When cubic ZrN is calculated with CHGNet 0.3.0 (machine-learned potential), the longitudinal sound velocity vl (polycrystalline) is 6.319 km s⁻¹, the transverse sound velocity vt of the polycrystalline aggregate is 2.598 km s⁻¹ and the θD^el is 379.4 K. In experiments on ZrN (Fm-3m), the Debye temperature is 515 K (calorimetric). When Nb2Ti3N5 in I4/mmm, tetragonal is calculated with DFT-PBEsol, the volume is 9.8 Å3/atom. We ran DFT-PBEsol on Cu2Co3Ni3 in P4mm, tetragonal and found that its calculated band gap is 0.00 eV. We ran DFT-PBE on MgZn2In2O6 in R3m (+0.8% biaxial strain in the (0001) plane) (remark: doubtful) and found that its harmonic average of the effective mass of holes over crystal directions is 2.843 m_0. When KScTi2O6 in I-42m, tetragonal (at 12 GPa) is calculated with DFT-PBEsol, the volume is 10.3 Å3/atom. We ran DFT (LDA) on CdCl2 in P-3m1 (remark: doubtful: it includes the strain energy of another functional's geometry) and found that its enthalpy of formation is -1.24 eV per atom. Measurements on CdCl2 (R-3m) find a formation enthalpy of -391.5 kJ/mol (298 K). We ran DFT-PBE on YVSi3 in P6_3/mmc, hexagonal and found that its net magnetic moment μ is 0.00 Bohr magnetons per atom. When rock-salt AgCl (+0.8% [001] uniaxial strain) is calculated with DFT (LDA), the mean electronic dielectric constant ε∞ is 5.381, the n_avg (long-wavelength limit, mean over directions) is 2.320 and the extraordinary minus ordinary refractive index is -0.019. Experiment gives unstrained AgCl (Fm-3m) an electronic permittivity of 4. Experiment gives unstrained AgCl (halite structure, Fm-3m) a refractive index of 2.06 (at 589 nm). When a 2D sheet of WS2 (εxx = +1%, other strain components zero, x ∥ shortest lattice vector) is calculated with MACE-MPA-0 (machine-learned potential), the lowest optical-branch frequency at the BZ center (negative for an imaginary mode) is 259.7 1/cm. When wurtzite LiCl is calculated with DFT-PBE, the volume is 21.7 Å3/atom. Measurements on LiCl (Fm-3m) find a volume of 17.00 Å³/atom (diffraction). When Ba2TiSnO6 in P4/mmm (+1.2% biaxial strain in the (001) plane) is calculated with PET-MAD-S 1.6 (machine-learned potential), the volume is 13.7 Å3/atom. When MgZnAsI in P3m1, trigonal is calculated with SevenNet-0 (machine-learned potential), the volume is 31.4 Å3/atom. When InAlO3 in P6_3/mmc, hexagonal (+1% strain along the [0001] axis, no transverse cell relaxation) is calculated with DFT-PBEsol, the static dielectric constant κ is 10.6. We ran PET-MAD-S 1.6 (machine-learned potential) on Ag2PbSnS4 in C2/m, monoclinic (+0.8% [100] uniaxial strain) and found that its volume is 21.3 Å3/atom. We ran r2SCAN+D4 on ordered In0.25Ga0.25Al0.5Sb in Pmm2, orthorhombic (at 3 GPa) and found that its harmonic average of the effective mass of holes over crystal directions is 0.158 m_0. We ran PET-OMAD-S+D3(BJ) (machine-learned potential) on 2H-AlP and found that its volume is 20.0 Å3/atom. We ran PBE+D3(BJ) on β-ZrNI (-1% (0001) biaxial strain) and found that its calculated band gap is 0.63 eV. When Ti3VO8 in C2/m, monoclinic is calculated with DFT-PBEsol, the maximum spin magnetic moment on a single atom is 0.825 Bohr magnetons. When SnO2 in P3_121, trigonal is calculated with DFT (r2SCAN), the enthalpy of formation is -1.47 eV per atom. In the lab, SnO2 (rutile, P42/mnm) shows a formation enthalpy of -138.8 kcal/mol, or -2.006 eV/atom. We ran PET-OMat-S+D3(BJ) (machine-learned potential) on AlB3N4 in Imm2 (at 2 GPa) and found that its volume is 9.9 Å3/atom. We ran PBE+U on NaZnVO4 in Cmcm, orthorhombic and found that its enthalpy of formation is -2.17 eV per atom. We ran HSE06@PBE on Cd2ZnS2Se in Imm2, orthorhombic (-0.8% (010) biaxial strain) and found that its calculated minimum direct energy gap is 1.745 eV. When Nb2CrSe4 in C2/m (+2% uniaxial strain along [100], other dimensions held) is calculated with DFT (r2SCAN) (remark: doubtful), the DOS within ~0.2 eV of EF is 0.778 states/eV per atom, the strain energy Es is 3.539 meV per atom and the tension-positive uniaxial stress is 3.025 GPa. We ran PBE+D3(BJ) on CuSn2ZnO4 in P4mm, tetragonal (at 1.5 GPa) and found that its volume is 14.0 Å3/atom.